DFT results

optB88-vdW predicts that Pt2B (space group P6_3/mmc) has a mean atomic volume of 13.1 Å^3/atom.
MS2 gives Nd10OSe14 (space group I4_1/acd) a mean atomic volume of 25.1 Å^3/atom. When Nd10OSe14 (I41/acd) is measured, the volume is 25.10 Å³/atom (293 K, diffraction).
HSE06 gives CdI2-type CoBr2 (remark: in its own antiferromagnetic order) a magnetic moment of 0.00 μB per atom.
SCAN gives B1 AgBr a unit-cell parameter a of 5.768 Å. Experiment gives AgBr (Fm-3m) a = 5.774 Å (fcc).
r2SCAN+rVV10 predicts that NaCl-type NaI has a zone-center transverse-optic mode frequency ωTO of 126 cm-1. Experiment gives it a zone-centre TO phonon of 117 cm⁻¹ (infrared reflectivity oscillator fit).
HSE06+D3 gives 2H-WSe2 (space group P6_3/mmc) a mean atomic volume of 18.9 Å^3/atom. In the lab, it shows a volume of 20.26 Å³/atom (diffraction).
QSGW with the vertex predicts that La2O2Te (space group I4/mmm) (on the r2SCAN structure) has a calculated E_gap of 3.28 eV.
RPBE gives alpha-MoSi2 (space group I4/mmm) a unit-cell parameter a of 3.231 Å and a lattice constant c of 7.904 Å. Measurements on it find a = 3.2, c = 7.86 Å (C11b).